[DFT-PBEsol] Na₃AgS₂ (Ibam), +1% equibiaxial strain in (001): a-axis lattice constant = 6.420 Å, unit-cell parameter b = 12.56 Å, c-axis length = 6.836 Å, crystal density = 2.903 g cm⁻³, mean nearest-neighbour distance = 2.563 Å, shortest S–neighbor distance in the first coordination shell = 2.364 Å; vs lab value: Na3AgS2 (Ibam): a = 6.38, b = 12.581, c = 6.896 Å (diffraction, on the paper's own axes)
[DFT-r2SCAN] ordered Sn₀.₁₂₅Si₀.₃₇₅Ge₀.₅ (Pmm2), -3% equibiaxial strain in (001): a-axis lattice constant = 3.895 Å, unit-cell parameter b = 7.804 Å, c-axis length = 5.803 Å, crystal density = 4.646 g cm⁻³, mean nearest-neighbour distance = 2.396 Å, shortest Sn–neighbor distance in the first coordination shell = 2.561 Å